crystal & symmetry & system & functional & average volume per atom [Å^3/atom] & experiment \\
\hline
rock-salt InN & Fm-3m & at 1 GPa & HSE06 & 12.4 & InN (P63mc) at ambient pressure: volume 15.39 Å³/atom (diffraction) \\
87R-silicon carbide & - & - & PET-OMat-S+D3(BJ) (machine-learned potential) & 10.3 & volume 10.36 Å³/atom (diffraction) \\
CuFe$_2$ScZr$_2$ & I4mm & under biaxial strain of +3.6% in the (110) plane & PBEsol & 16.4 & - \\
WSeTe & P$\bar{6}$m2 & - & r²SCAN+D3(BJ) & 22.9 & - \\
AuCuSr$_4$Sb$_2$ & P4/mmm & - & vdW-DF3-opt2 & 29.5 & - \\
Al$_4$Ni$_2$PtW & R3m & +2.25% uniaxial strain parallel to [11$\bar{2}$0] & PBEsol & 13.3 & - \\
Nb & Im-3m & -3% uniaxial strain along [001] & GFN1-xTB (tight binding) & 18.9 & unstrained Nb (Im-3m): volume 18.56 Å³/atom (diffraction) \\
In$_3$GaP$_3$As & Pm & - & SCAN+rVV10 & 24.6 & - \\